First-principles data

N12-SX run on tetragonal FrTl₂Cl₃ [No. 139], (100) facet, 4.7 Å thick film finished: calculated smallest direct gap = 4.694 eV
HISS+SOC run on tetragonal ordered Cd₀.₂Zn₀.₈Te [No. 82], (100) facet, 14.6 Å thick film finished: calculated smallest direct gap = 2.215 eV
GGA-PBEsol run on RbLi2AcBi2 [P-3m1], (11-20) surface, 4.9 Å film finished: calculated smallest direct gap = 0.681 eV
HISS run on cubic Rb₂ZrBr₆ [No. 225] finished: calculated smallest direct gap = 4.454 eV
HSE06+D3 run on rhombohedral GeRhTe₃ [No. 148], two-dimensional crystal, 2 layers thick finished: calculated smallest direct gap = 1.490 eV
TM run on monoclinic SrTiO₃ [No. 11] finished: calculated smallest direct gap = 4.169 eV; vs measured: SrTiO3 (Pm-3m): smallest direct gap = 3.85 eV (spectroscopic ellipsometry at room temperature)
HISS run on tetragonal ordered Ge₀.₈Si₀.₂ [No. 141], (101) facet, 11.8 Å slab, dangling bonds saturated with H finished: calculated smallest direct gap = 1.808 eV; vs measured: Ge0.8Si0.2 (hexagonal (lonsdaleite, 2H) random alloy, P63/mmc): band gap = 0.57 eV (nanostructure, 4 K, photoluminescence)
HISS run on rhombohedral MgZrO₃ [No. 148], (11-20) facet, 8.0 Å thick film finished: calculated smallest direct gap = 5.943 eV
HSE run on monoclinic CaGaI₃ [No. 12], (110) facet, 19.4 Å thick film finished: calculated smallest direct gap = 3.777 eV
HSE run on monoclinic Pb₆S₂SeTe₃ [No. 12], (010) facet, 6.6 Å thick film finished: calculated smallest direct gap = 0.511 eV
HSE06+D3 run on In2Te5 [C2/m], sheet, 1 layer finished: calculated smallest direct gap = 2.038 eV
HSE run on monoclinic Ba₂CaMoO₆ [No. 12], (010) facet, 8.8 Å thick film finished: calculated smallest direct gap = 3.251 eV
GGA-PBEsol run on hexagonal KZnSb [No. 194], (11-20) facet, 4.5 Å thick film finished: calculated smallest direct gap = 1.390 eV
HSE12 run on rhombohedral SnGe₄Se₂Te₃ [No. 160], (11-20) facet, 4.1 Å thick film finished: calculated smallest direct gap = 1.517 eV
GGA-PBEsol run on orthorhombic Ba₂Au₂Sn [No. 71], (010) facet, 6.4 Å thick film (remark: doubtful: the gap is so narrow that the bands may be crossed or inverted) finished: calculated smallest direct gap = 0.110 eV
HSE06+D3(BJ) run on trigonal Hf₃S₂SeTe₃ [No. 157], two-dimensional crystal, 1 layer thick finished: calculated smallest direct gap = 1.268 eV
HISS+SOC run on Y2ScGaN4 [C2/m], (010) surface, 8.1 Å film finished: calculated smallest direct gap = 2.318 eV
HSE run on orthorhombic Sn₂Ge₃SeTe₄ [No. 44], (010) facet, 12.0 Å thick film finished: calculated smallest direct gap = 0.385 eV
r²SCAN run on orthorhombic LiO₂ [No. 61], (001) facet, 3.7 Å thick film finished: calculated smallest direct gap = 1.002 eV
HSE run on monoclinic Sc₂InN₃ [No. 15], (010) facet, 9.6 Å thick film finished: calculated smallest direct gap = 1.451 eV
HSE run on monoclinic Pb₄SnS₅ [No. 12] finished: calculated smallest direct gap = 0.589 eV
BEEF-vdW run on tetragonal Sr₂TiO₃F₂ [No. 129] finished: calculated smallest direct gap = 3.051 eV
HISS run on rhombohedral MgAgCl₃ [No. 148], (11-20) facet, 6.5 Å thick film finished: calculated smallest direct gap = 5.341 eV
HSE run on tetragonal Cs₄TeHI [No. 107], (100) facet, 5.6 Å thick film finished: calculated smallest direct gap = 2.497 eV